LaAuIn (P-62m): calculated and measured properties

Volume
- calculated, PET-OMat-S (machine-learned potential): 25.86 Å³/atom
- calculated, r2SCAN+rVV10: 25 Å³/atom
- calculated, r2SCAN+SOC: 25.27 Å³/atom
- calculated, DFT-PBEsol: 24.51 Å³/atom
- calculated, DFT-PBE: 25.88 Å³/atom
- calculated, PET-MAD-S 1.6 (machine-learned potential): 25.42 Å³/atom
- calculated, DFT-r2SCAN: 25.44 Å³/atom
- calculated, MACE-MPA-0 (machine-learned potential): 26.02 Å³/atom
- expt.: 24.79 Å³/atom (diffraction)

Lattice constant a
- calculated, DFT-PBE: 7.897 Å
- calculated, DFT-PBEsol: 7.716 Å
- expt.: 7.727 Å (Fe2P type, X-ray powder diffraction)

Lattice constant c
- calculated, DFT-PBE: 4.309 Å
- calculated, DFT-PBEsol: 4.273 Å
- expt.: 4.315 Å (Fe2P type, X-ray powder diffraction)